crystal	space group	case	lab value	functional	remark	result
triclinic YPSe₄	P1̄, triclinic	-	-	vdW-DF-cx	-	net magnetic moment 0.00 μB per atom
trigonal Sn₂MnTm₆S₁₄	P3, trigonal	-	-	Boltzmann equation in r²SCAN	-	share of the lattice thermal conductivity that is tunnelling between modes at 300 K by the Boltzmann equation in r2SCAN 21.59 %; mean width of the phonons, as a share of their frequency, in r2SCAN at 300 K 2.7 %
Y4ZnS3	I4/mmm	-	-	r²SCAN with the coupling to phonons	-	Sommerfeld coefficient γ in r2SCAN, with any correction for spin-orbit coupling 6.56 mJ/(mol K²)
ZrSiO3	R-3	-	-	r²SCAN+U+rVV10	-	net magnetic moment 0.00 μB per atom
BaCo2N2	I4/mcm	-	-	r²SCAN+rVV10	the magnetic order is undecided	largest atomic moment 0.45 μB; magnetisation 0.00 T; size of the spin polarisation at Fermi level 0.00 %; lead of parallel spins over the best other order -1 meV per magnetic atom
Pd4Au3	C2/m	(31-1) surface	-	r2SCAN	-	surface energy 1.30 J/m²
orthorhombic Cd₂Au₃Ba	Cmcm, orthorhombic	-	-	r2SCAN	-	bulk modulus 55 GPa
cubic InNd₃C	Pm3̄m, cubic	-	volume 26.01 Å³/atom (diffraction)	r2SCAN	-	volume 27.1 Å³ per atom
hexagonal Pb₃NiHo₅	P6₃/mcm, hexagonal	-	-	PBEsol	4f moments left out	net magnetic moment 0.00 μB per atom
orthorhombic In₂IrBa	Cmcm, orthorhombic	(001) face	-	r²SCAN+rVV10	-	surface energy 1.02 J/m²
rhombohedral InCdSbTe	R3m, rhombohedral	-	-	r²SCAN with independent particles and HSE06's gap, where absorption reaches 1 per μm	-	photon energy at which absorption reaches 1 per μm 1.09 eV
trigonal Nb₆Mg₃O₁₁	P3̄m1, trigonal	-	-	r2SCAN	-	formation energy -2.68 eV per atom
triclinic Ge₂Te₃	P1, triclinic	temperature: 300	-	r²SCAN+D4	-	lattice thermal conductivity along c at 300 K by the Boltzmann equation in r2SCAN 0.28 W/(m K)
wolframite-type nickel tungsten oxide	-	-	-	r²SCAN+DMFT at 600 K with no U on the anions, paramagnetic, at long wavelengths	-	long-wave refractive index by DMFT 2.31
trigonal SrGe₂ (strontium digermanide)	P3̄m1, trigonal	-	-	r2SCAN	-	formation energy -0.58 eV per atom
wittichenite-type Cu₃SbS₃	-	(021) face	-	r²SCAN+rVV10	-	surface energy 0.46 J/m²
orthorhombic CaLiAs	Pnma, orthorhombic	-	-	HSE06	-	calculated band gap 1.81 eV
tetragonal HgCs₂GeTe₄	I4̄2m, tetragonal	-	-	r²SCAN+rVV10	-	formation energy -0.66 eV per atom
trigonal ordered Ga₀.₅Al₀.₅N	P3m1, trigonal	-	-	rev-vdW-DF2	-	net magnetic moment 0.00 μB per atom
BaCuSn2	Cmcm	-	-	Eliashberg theory (on r²SCAN's linear response, with PBEsol's spin-orbit correction)	-	product of λ and the phonons' mean square energy 51.4 meV²; logarithmic mean energy of the phonons that couple in r2SCAN, with any correction for spin-orbit coupling 9.1 meV
NaIn2Ga	Pnma	(001) surface	-	r²SCAN+rVV10	-	surface energy 0.61 J/m²
ferroelectric orthorhombic zirconium(IV) oxide	-	-	-	an optimally tuned hybrid (PBE-based, with a spin-orbit correction)	-	calculated excess of the least direct gap over the band gap, by the optimally tuned hybrid 0.14 eV
Ir2ZrIn	R-3m	-	-	r2SCAN	-	largest atomic moment 0.50 μB; magnetisation 0.16 T; size of the spin polarisation at Fermi level 55 %; lead of parallel spins over the best other order 10.6 meV per magnetic atom
tetragonal GaCa₃SbO₇	I4mm, tetragonal	-	-	HSE06	-	net magnetic moment 0.00 μB per atom